Simulation summary

With rVV10, we obtain for face-centered cubic argon an average volume per atom of 33.7 Å³ per atom.
With MACE-MPA-0 (machine-learned potential), we obtain for Au2SrBa3O (space group No. 12) (-1% axial strain in the [010] direction) an average volume per atom of 33.2 Å³ per atom.
With EAM (force field), we obtain for PdNi5Fe (space group No. 44) an average volume per atom of 11.7 Å³ per atom.
With r2SCAN, we obtain for TiZr3Mg4O12 (space group No. 123) (at a pressure of 2 GPa) an average volume per atom of 12.9 Å³ per atom.
Calculations on Al3InN2P2 (space group No. 35) with PBEsol yield an average volume per atom of 15.9 Å³ per atom.
When CdS (F-43m) is measured, the volume is 24.81 Å³/atom (diffraction). Calculations on CdS (cadmium monosulfide) (space group No. 166) with rev-vdW-DF2 yield an average volume per atom of 24.8 Å³ per atom.
Calculations on In3NiAg4 (space group No. 10) (biaxially strained by +2% in the (100) plane) with PET-OMat-S (machine-learned potential) yield an average volume per atom of 19.5 Å³ per atom.
Calculations on Sn3Au3Cu4Ag2 (space group No. 156) with PBEsol yield an average volume per atom of 16.7 Å³ per atom.
With PET-OMat-S (machine-learned potential), we obtain for YZn2Ga2 (space group I4/mmm) an average volume per atom of 18.6 Å³ per atom.
Calculations on WSnS2Se2 (space group No. 12) with r²SCAN+rVV10 yield an average volume per atom of 23.1 Å³ per atom.
Calculations on BiSc2LiO6 (space group No. 146) (biaxially strained by -1.5% in the (0001) plane) with BEEF-vdW yield an average volume per atom of 12.2 Å³ per atom.
With PBEsol, we obtain for KAsHf2O6 (space group No. 38) (at a pressure of 6 GPa) an average volume per atom of 13.2 Å³ per atom.
Calculations on InPd2Zn (space group No. 225) with WC yield an average volume per atom of 15.6 Å³ per atom.
When CoSn2 (I4/mcm) is measured, the volume is 18.42 Å³/atom (diffraction). Calculations on CoSn2 (cobalt distannide) (space group No. 140) with SevenNet-0 (machine-learned potential) yield an average volume per atom of 18.6 Å³ per atom.
Calculations on MgCr3VSe8 (space group R3m) with r2SCAN yield an average volume per atom of 21.8 Å³ per atom.
With HSE06, we obtain for TiAl2BaO6 (space group No. 146) (ordered, space group R3, 33% unlike pairs) an average volume per atom of 13.8 Å³ per atom.
Calculations on Cd2PbSTe2 (space group No. 44) (biaxially strained by +1% in the (001) plane) with r2SCAN yield an average volume per atom of 35.4 Å³ per atom.
In experiments on C6Al2Cl10N2S4 (P-1), the volume is 22.63 Å³/atom (293 K, diffraction). Calculations on C6Al2Cl10N2S4 (space group No. 2) with PET-MAD-S 1.6+D3(BJ) (machine-learned potential) yield an average volume per atom of 21.8 Å³ per atom.
Calculations on PtCoSn (space group C2/m) with PBEsol yield an average volume per atom of 15.1 Å³ per atom.
With SOGGA, we obtain for AgCuSb2N4 (space group No. 82) an average volume per atom of 14.0 Å³ per atom.
With r2SCAN, we obtain for VCrGaC (space group P3m1) (P3m1 order with 33% unlike pairs) an average volume per atom of 11.4 Å³ per atom.
With MS-B86bl, we obtain for Sc6HfGeN (space group F-43m) an average volume per atom of 20.5 Å³ per atom.
With PBEsol, we obtain for CaLaPt2Ni6B2 (space group P6/mmm) (-2% biaxial strain in the (0001) plane) an average volume per atom of 12.9 Å³ per atom.
Calculations on TaV2Ge6 (space group No. 21) with r2SCAN yield an average volume per atom of 15.0 Å³ per atom.